Pd4GeSn [P-6m2] was studied in r2SCAN, where its atomic volume equals 16 Å³/atom.

orthorhombic WTiO4 [Pmn2_1, orthorhombic] (at 6 GPa) was studied in r2SCAN, where its atomic volume equals 11 Å³/atom.

Within PET-MAD-S 1.6 (machine-learned potential), rhombohedral Ga7Te10 [R32, rhombohedral] ((0001)-plane biaxial strain: -2%) is found to have an atomic volume of 31 Å³/atom. In the lab, unstrained Ga7Te10 (R32) shows a volume of 31.10 Å³/atom (diffraction).

Within PBE, tetragonal zirconium silicon sulfide [P4/nmm, tetragonal] ((001)-plane biaxial strain: +1%) is found to have an atomic volume of 17 Å³/atom. Experiment gives unstrained ZrSiS (P4/nmm) a volume of 16.86 Å³/atom (diffraction).

21R-silicon carbide was studied in PBE+D3, where its atomic volume equals 11 Å³/atom. When SiC (P3m1) is measured, the volume is 10.34 Å³/atom (diffraction).

Within PBE, cubic Ni2AuSn [F-43m, cubic] is found to have an atomic volume of 15 Å³/atom.

Within PBE, B2 NaCl [Pm-3m] is found to have an atomic volume of 21 Å³/atom. In experiments on NaCl (Fm-3m), the volume is 22.43 Å³/atom (diffraction).

Within WC, monoclinic SnGe3Se4 [C2/m, monoclinic] ((001)-plane biaxial strain: +0.5%) is found to have an atomic volume of 24 Å³/atom.

SrIn [Pm-3m] was studied in r2SCAN (remark: doubtful), where its atomic volume equals 34 Å³/atom.

rhombohedral Ge2ZrTiO6 [R3m, rhombohedral] (under uniaxial strain of -1.2% in the [0001] direction) was studied in PBEsol, where its atomic volume equals 13 Å³/atom.

Within PET-OMat-S (machine-learned potential), orthorhombic NbMoIrAg [Pmm2, orthorhombic] is found to have an atomic volume of 16 Å³/atom.

Within PBE, Ga3AlP4 [Cm] (-1.5% biaxial strain in the (001) plane) is found to have an atomic volume of 20 Å³/atom.

Within PBE, rock-salt scandium arsenide is found to have an atomic volume of 21 Å³/atom. Experimentally, it has a volume of 20.39 Å³/atom (diffraction).

tetragonal TaWCo6 [P4/mmm, tetragonal] was studied in EAM (force field), where its atomic volume equals 12 Å³/atom.

orthorhombic Sn9Pb3O16 [C222, orthorhombic] was studied in PBEsol, where its atomic volume equals 17 Å³/atom.

Within WC, tetragonal Hf2NbTiO8 [I-42m, tetragonal] is found to have an atomic volume of 11 Å³/atom.

Within SevenNet-l3i5 (machine-learned potential), orthorhombic IrCo5 [Amm2, orthorhombic] ((100)-plane biaxial strain: +1%) is found to have an atomic volume of 12 Å³/atom.

Within PBEsol, monoclinic NbVO5 [Cm, monoclinic] ((001)-plane biaxial strain: -1.6%) is found to have an atomic volume of 13 Å³/atom.

glaserite K3NaS2O8 was studied in PBEsol, where its atomic volume equals 15 Å³/atom. When it is measured, the volume is 14.59 Å³/atom (diffraction).

Within LDA, ZnFeO2 [P4/mmm] is found to have an atomic volume of 9 Å³/atom.

Within PBEsol, trigonal CdCu2O3 [P3m1, trigonal] ((0001)-plane biaxial strain: -0.8%) is found to have an atomic volume of 12 Å³/atom.

trigonal Cd2SSe [P3m1, trigonal] was studied in Stillinger-Weber (force field), where its atomic volume equals 26 Å³/atom.

Within CHGNet 0.3.0 (machine-learned potential), tetragonal BaPbTiSnO6 [P4_2/mmc, tetragonal] is found to have an atomic volume of 14 Å³/atom.

Within r2SCAN, hexagonal zirconium nitride [P6_3/mmc, hexagonal] ((0001)-plane biaxial strain: -0.8%) is found to have an atomic volume of 12 Å³/atom. Measurements on unstrained ZrN (Fm-3m) find a volume of 11.99 Å³/atom (diffraction).

Within r2SCAN, HfTaTiO6 [Imm2] is found to have an atomic volume of 10 Å³/atom.

Within PBEsol, SiGe [Imm2] (-1.5% biaxial strain in the (001) plane) is found to have an atomic volume of 22 Å³/atom.

trigonal PdAuSn2 [P-3m1, trigonal] was studied in CHGNet 0.3.0 (machine-learned potential), where its atomic volume equals 22 Å³/atom.

Within MACE-MPA-0 (machine-learned potential), KLaTi2O6 [P4/mmm] (started as Cm) is found to have an atomic volume of 12 Å³/atom.

orthorhombic TaNb3S8 [Cmmm, orthorhombic] was studied in MACE-MPA-0 (machine-learned potential), where its atomic volume equals 20 Å³/atom.

Within revPBE, MgZnSe2 [P3m1] is found to have an atomic volume of 26 Å³/atom.

Within PBEsol, rhombohedral Cd3Zn2Se5 [R3m, rhombohedral] ((11-20)-plane biaxial strain: +1%) is found to have an atomic volume of 26 Å³/atom.

HfTi2Nb2N5 [R3m] (-2% uniaxial strain along [11-20]) was studied in PBEsol, where its atomic volume equals 10 Å³/atom.